Simulation summary

With LDA, we obtain for Al3Cu5 in P2/m a density of states within about 0.2 eV of the Fermi level of 0.236 states/eV per atom.
Calculations on In2AlTe2S2 in P3m1 (at 1.5 GPa) with PBE+D3(BJ) yield a change in volume of -2.869 %.
With r2SCAN, we obtain for ordered Ge0.25Si0.75 in #156 (+1.6% [0001] uniaxial strain) a volume of 21.0 Å³ per atom.
With r2SCAN, we obtain for rock salt ScN a shear modulus (Hill average) of 167.8 GPa, a Young's modulus (Hill average) of 399.1 GPa, an elastic constant C11 of 419.3 GPa, an elastic constant C12 of 111.0 GPa and an elastic constant C44 of 177.7 GPa.
With PBE, we obtain for a 2D sheet of SnSSe (remark: doubtful) an ionization potential of 6.19 eV.
With LDA, we obtain for ordered Ta0.5Nb0.5C in #166 ((0001) biaxial strain, ε = -0.5%) a volume of 10.8 Å³ per atom.
Calculations on CoNiIn2 in #123 with MACE-MPA-0 (machine-learned potential) yield a lowest optical phonon at the zone centre (negative if imaginary) of 102.2 cm⁻¹.
Calculations on La3FeAl2O9 in #123 ((001) biaxial strain, ε = -1.2%) with PBEsol yield a lattice constant a of 3.730 Å, a lattice constant c of 11.50 Å, a density of 6.962 g/cm³, a mean distance to the nearest neighbour of 2.027 Å, a shortest distance from O to its first shell of neighbours of 1.865 Å and a longest distance from O to its first shell of neighbours of 1.946 Å.
With RPBE, we obtain for CrNiBAs in Pm (at 6 GPa) a computed band gap of 0.00 eV.
With PET-OMat-S (machine-learned potential), we obtain for ordered Zr0.5Ti0.5O2 in #4 (+3% [010] uniaxial strain) an energy relative to the unstrained cell of 6.721 meV/atom and a uniaxial stress, positive in tension of 6.702 GPa.
With PBEsol, we obtain for GaAlO3 in #8 ((001) biaxial strain, ε = +1.5%) a lattice constant a of 12.25 Å, a lattice constant b of 3.027 Å, a lattice constant c of 5.679 Å, a density of 4.704 g/cm³, a mean distance to the nearest neighbour of 1.834 Å and a shortest distance from O to its first shell of neighbours of 1.777 Å.
Calculations on Cd2HfSnO6 in I4/m with PBE yield a volume of 12.9 Å³ per atom.
When unstrained Ni3Fe (Cu3Au type, Pm-3m) is measured, the ordered moment is 2.99 μB (for Fe, ordered state). With PBE, we obtain for L12 Ni3Fe in Pm-3m (-1% biaxial strain in the (001) plane) a density of states within about 0.2 eV of the Fermi level of 0.731 states/eV per atom, a spin polarisation near the Fermi level of -58.37 %, a largest spin moment on one atom of 2.925 μB, an energy relative to the unstrained cell of 1.988 meV/atom and a mean in-plane stress, positive in tension of -2.680 GPa.
With PBE, we obtain for pyrochlore Y2Ge2O7 in Fd-3m a mean electron mass of 0.32 electron masses.
With r2SCAN, we obtain for Pb3ZrTi2O9 in #35 (remark: doubtful: it includes the strain energy of another functional's geometry) an energy of formation of -2.64 eV per atom.
With RPBE, we obtain for InGa2Al2Sb5 in #160 (+1.8% [11-20]/[1-100] shear strain) a computed band gap of 0.18 eV.
With PBEsol, we obtain for ordered In0.5Ga0.5Sb in #8 (ordering with Cm symmetry, 54% of pairs unlike) an energy relative to the P3m1 order of -4.195 meV/atom.
With PBEsol, we obtain for Mg2ZnO3 in I4/mmm (-0.8% uniaxial strain along [100]) (remark: without LO-TO splitting) a top optical phonon of 556 cm⁻¹.
Calculations on ordered Ge0.25Si0.75O2 in #5 with MACE-MPA-0 (machine-learned potential) yield a volume of 15.7 Å³ per atom.
Calculations on RuIrSi2 in P21 with LAK yield a density of states within about 0.2 eV of the Fermi level of 0.642 states/eV per atom.
With PBE, we obtain for ordered Si0.5Ge2.5N4 in #6 ((001) biaxial strain, ε = +3%) a longest distance from Ge to its first shell of neighbours of 1.914 Å and a strain normal to the (001) plane of -2.428 %.
With PBEsol, we obtain for Ga4PAs3 in Pc (+1% biaxial strain in the (010) plane) a hole mass (harmonic mean over directions) of 0.092 m_e, an energy relative to the unstrained cell of 1.977 meV/atom and a mean in-plane stress, positive in tension of 1.555 GPa.
With SevenNet-l3i5 (machine-learned potential), we obtain for Ga2LuAlO6 in #146 a volume of 10.4 Å³ per atom.
With PBEsol, we obtain for a 2D sheet of SnCuBi4Te8 a density of states within about 0.2 eV of the Fermi level of 0.317 states/eV per atom.
With r2SCAN, we obtain for NiPt2 in #225 a net moment of 0.70 μB per atom.
With HSE06@PBE, we obtain for InGa3Te2Se2 in #156 (-2.4% biaxial strain parallel to (0001), zero out-of-plane strain) a computed band gap of 1.06 eV.
Measurements on Ti4FeS8 (C2/m) find a volume of 17.82 Å³/atom (diffraction). With GFN1-xTB (tight binding), we obtain for Ti4FeS8 in #12 (remark: doubtful: it relaxed to a cell whose proportions differ from the given one's by over 8%) a volume of 16.3 Å³ per atom.
With PBEsol, we obtain for Sn3Si3C4Ge2 in #8 a lattice constant a of 13.55 Å, a lattice constant b of 3.479 Å, a lattice constant c of 8.542 Å, a density of 5.457 g/cm³, a mean distance to the nearest neighbour of 2.051 Å and a β of the conventional cell of 106.7 °.
With LDA, we obtain for NbWCrN3 in #156 (remark: not the ground state; doubtful: it includes the strain energy of another functional's geometry) an energy of formation of -0.95 eV per atom.
With PBE, we obtain for ordered Sc0.6Ga0.4N in #139 ((001) biaxial strain, ε = -2.4%) a strain normal to the (001) plane of 2.024 %.
Calculations on Nb3MoCo8 in #115 with PBEsol yield a net moment of 0.00 μB per atom.
Calculations on Mo3WSe8 in Pmm2 (+1.5% biaxial strain in the (010) plane, other dimensions held) with LDA yield a hole mass (harmonic mean over directions) of 0.832 m_e.